Co3 Ge7 in #229
functional: r²SCAN
remark: metallic, and in good metals electrons carry most of the heat
electronic thermal conductivity LσT at 300 K (Wiedemann–Franz): 15 W/m·K
K/G: 1.77
longitudinal wave velocity: 5.55 km/s
shear sound velocity: 3.15 km/s
vm: 3.50 km/s
TD: 428 K
minimum lattice thermal conductivity: 1.1 W/m·K

Ba1 Cd1 F1 Sb1 in #129
functional: r²SCAN+rVV10
mean Bader effective charge QB of Ba: 1.55 e
mean Bader effective charge QB of Cd: 0.29 e
mean Bader effective charge QB of Sb: -0.97 e
mean Bader effective charge QB of F: -0.87 e

MgV2O2F6 in C2
functional: r²SCAN+U
3d-projected electron count per V site in the occupied bands: 2.9
barycentre of the filled part of the V 3d band referenced to the valence band edge Ev: -3.45 eV
2p-projected electron count per O site in the occupied bands: 4.6
barycentre of the filled part of the O 2p band referenced to the valence band edge Ev: -3.61 eV
2p-projected electron count per F site in the occupied bands: 5.7
barycentre of the filled part of the F 2p band referenced to the valence band edge Ev: -4.40 eV

Br4 Cl3 Sc3 Se1 in #156
functional: r²SCAN+rVV10
energy separation between the two highest valence bands: 0.00 eV

Fe1 Nb2 S4 in #164
functional: r²SCAN+rVV10
normalized volume derivative of the magnetic moment, (V/M)(dM/dV): 0.07
bulk modulus −V(∂P/∂V): 65.3 GPa

Al9 Cu2 Y1 in #141
functional: r²SCAN
calculated band gap: 0.00 eV

Ni1 Pt2 Zn3 in #123
functional: r²SCAN
formation energy per atom: -0.49 eV atom⁻¹

Cr1 Pa1 Se4 Tl2 in #10
functional: r²SCAN+rVV10
calculated energy gap including spin-orbit interaction: 0.00 eV

Cr6 Mn1 V2 in #12
functional: r²SCAN
worst-axis resistivity scaling figure of merit ρ0 × λ: 24.7 ×10⁻¹⁶ Ω m²

Ga3 In2 Zn1 in #8
functional: r²SCAN
ε1 at 633 nm: -44
ε″(633 nm): 31

C₁₀H₁₂N₈O₄ in #15
functional: HSE
calculated lowest direct bandgap: 2.92 eV
calculated energy gap including spin-orbit interaction: 2.91 eV

Fe4 Ir1 V1 in #216
functional: r²SCAN
nearest-neighbour spacing d(Fe–Fe): 2.37 Å
closest Fe–Ir contact distance: 2.78 Å
closest V–Fe contact distance: 2.78 Å

Cr1 Mg2 N3 in #36
functional: r²SCAN
net spin moment: 0.17 μ_B/atom

Al1 Co2 Fe2 In1 Ti2 in #115
functional: r²SCAN
5s-projected electron count per In site in the occupied bands: 1.2
In 5s-band center vs. EF (occupied states): -6.85 eV
5p-projected electron count per In site in the occupied bands: 2.8
In 5p-band center vs. EF (occupied states): -3.14 eV
3p-projected electron count per Al site in the occupied bands: 2.7
Al 3p-band center vs. EF (occupied states): -3.13 eV

Br1 Cu1 S3 in #53
functional: HSE
calculated lowest direct bandgap: 2.71 eV
calculated energy gap including spin-orbit interaction: 2.47 eV

Cl14 Fe1 Zr6 in #64
functional: r²SCAN+rVV10
11 component of the elastic stiffness tensor in Voigt notation: 47.1 GPa
12 component of the elastic stiffness tensor in Voigt notation: 9.8 GPa
13 component of the elastic stiffness tensor in Voigt notation: 17.0 GPa
22 component of the elastic stiffness tensor in Voigt notation: 40.5 GPa
23 component of the elastic stiffness tensor in Voigt notation: 21.2 GPa
33 component of the elastic stiffness tensor in Voigt notation: 40.6 GPa

MgNb4S8 in P63/mmc
functional: r²SCAN
Nb 4d partial density of states at the Fermi level per eV per Nb atom: 0.86
S 3p partial density of states at the Fermi level per eV per S atom: 0.11

H2 Mg3 O12 Si4 in #2
functional: r²SCAN+rVV10
K/G: 1.67
longitudinal wave velocity: 6.07 km/s
shear sound velocity: 3.50 km/s
vm: 3.89 km/s
TD: 527 K
minimum lattice thermal conductivity: 1.5 W/m·K

cubic Ba₂BiTaO₆ in #225
functional: HSE
calculated lowest direct bandgap: 3.72 eV
calculated energy gap including spin-orbit interaction: 2.98 eV
calculated direct gap Eg,dir with spin-orbit coupling included: 2.98 eV
measured: Ba2BiTaO6 (R-3): band gap 3.2 eV (film, 40 nm, optical absorption)

C1 Hf2 Te1 in #160
functional: r²SCAN
calculated band gap: 0.00 eV

Cs5 I6 K1 in #12
functional: r²SCAN+rVV10
formation energy per atom: -1.74 eV atom⁻¹

Au2 Cs2 Te4 Ti1 in #21
functional: r²SCAN+rVV10
electron effective mass along the a axis: 0.54 m_e
me* along c: 0.82 m_e
effective mass of electrons along the crystallographic b axis: 1.1 m_e

Y2Ni15Ir2 in R-3m
functional: r²SCAN
net spin moment: 0.50 μ_B/atom

B2 C1 Ni2 Pr1 in #139
functional: r²SCAN
shear modulus μ: 76.4 GPa
elastic modulus: 201 GPa
Poisson's ratio ν: 0.31
volumetric mass density: 7.08 g/cc
bulk modulus −V(∂P/∂V): 180 GPa
A^U: 0.36